{"formula": "Ag2HPO4", "sg": "P3112", "lab value": "volume 12.46 Å³/atom (diffraction)", "xc": "r2SCAN meta-GGA", "average volume per atom [Å³/atom]": 12.4}